Calculations on Mg2PbSbBr3 (P4/mmm) (at 0.5 GPa) with LDA yield an a of 5.744 angstrom, a lattice constant c of 5.932 angstrom, a density ρ of 5.236 g/cc, an avg. NN distance r_NN of 2.872 angstrom, a distance from magnesium to the closest atom in its first coordination shell of 2.872 angstrom and a distance from magnesium to the furthest atom in its first coordination sphere of 2.966 angstrom. Calculations on gadolinium aluminate (P3m1) with SevenNet-0 (machine-learned potential) yield a min. optical phonon freq. at Γ (imag. as negative) of 119.6 cm^-1. Calculations on Sn2C3Si3 (P3m1) with SevenNet-l3i5 (machine-learned potential) (remark: doubtful: it relaxed to a cell whose proportions differ from the given one's by over 8%) yield a B_0 of 107 GPa. In experiments on unstrained SnSb (Fm-3m), the volume is 28.79 Å³/atom (diffraction). Calculations on rock-salt SnSb (Fm-3m) (+0.8% biaxial strain in the (001) plane) with SevenNet-l3i5 (machine-learned potential) yield an average volume per atom of 30.1 Å³/atom. With MACE-MPA-0 (machine-learned potential), we obtain for NbOsO4 (Cmmm) an average volume per atom of 11.6 Å³/atom. With PBE, we obtain for Be12Mn (I4/mmm) an E_form of -0.06 eV atom⁻¹. With SevenNet-0 (machine-learned potential), we obtain for LaTiNO2 (Pmma) an average volume per atom of 12.5 Å³/atom. When SiC (R3m) is measured, the electron mass is 1 m_e (15R). With WC, we obtain for 15R-silicon carbide a m_e* of 0.35 mₑ. Calculations on K2TaNbO6 (P4/mmm) (+1.2% shear strain between [100] and [001]) with r²SCAN+rVV10 yield a computed minimum direct energy gap of 2.299 eV. With PBEsol, we obtain for Nb2CN (R-3m) an average volume per atom of 10.8 Å³/atom. Calculations on Rh3Pb2S2 (R-3m) with MACE-MPA-0 (machine-learned potential) yield an average volume per atom of 19.4 Å³/atom. Calculations on NaInSe2 (R-3m) (+2.4% uniaxial strain along [1-100], other dimensions held) with PET-OMat-S+D3(BJ) (machine-learned potential) yield a min. optical phonon freq. at Γ (imag. as negative) of 89.11 cm^-1. Calculations on BaMnPd2 (P4/mmm) with SevenNet-l3i5 (machine-learned potential) yield a min. optical phonon freq. at Γ (imag. as negative) of 52.93 cm^-1. With r2SCAN, we obtain for In4Ga2NSb5 (P3m1) an electronic DOS in a window of about ±0.4 eV centered on the Fermi energy of 0.109 states/eV per atom. Calculations on FeNiSi2 (Pmn2_1) (-4.5% biaxial strain in the (001) plane, other dimensions held) with PBEsol yield an avg. NN distance r_NN of 2.203 angstrom, a distance from silicon to the closest atom in its first coordination shell of 2.192 angstrom and a distance from silicon to the furthest atom in its first coordination sphere of 2.461 angstrom. With HSE06@PBE, we obtain for Sn2Ge3SSe4 (Cm) (+1% biaxial strain in the (001) plane) a computed minimum direct energy gap of 0.282 eV. With EAM (force field), we obtain for CoPd (P3m1) (+1.2% uniaxial strain along [0001]) an average volume per atom of 13.2 Å³/atom. With PBE, we obtain for cadmium gallium selenide (P1) (remark: doubtful: it includes the strain energy of another functional's geometry) an energy per atom referenced to the I-4 atomic arrangement of 30.82 meV per atom. Calculations on HfTiGe2 (Cmmm) with PET-MAD-S 1.6 (machine-learned potential) yield an E_form of -0.45 eV atom⁻¹. With PBEsol, we obtain for CaCd2As2 (P-3m1) a min. optical phonon freq. at Γ (imag. as negative) of 63.82 cm^-1. With PBE, we obtain for In2GaAlS6 (P-6m2) (at 3 GPa) an a of 3.948 angstrom, a lattice constant c of 15.31 angstrom, a density ρ of 4.168 g/cc, an avg. NN distance r_NN of 2.429 angstrom, a distance from gallium to the closest atom in its first coordination shell of 2.279 angstrom and a distance from gallium to the furthest atom in its first coordination sphere of 2.503 angstrom. With PBE0, we obtain for GaAlPSb (Pmm2) (remark: doubtful: the step to a band edge, which was taken from another method's bands, may not hold here) a computed energy band gap of 1.69 eV. With PBEsol, we obtain for MgPtO2 (R-3m) (remark: doubtful: it includes the strain energy of another functional's geometry) an E_form of -1.49 eV atom⁻¹. Calculations on KLaHf2Se6 (P4/mmm) (at 8 GPa) with r2SCAN yield a computed minimum direct energy gap of 0.696 eV.